How well do first-principles methods describe K4Li2TiGe4O13 (P4nc)?

Volume: calculated: r²SCAN 14.45 Å³/atom | lab: 14.52 Å³/atom (293 K, diffraction)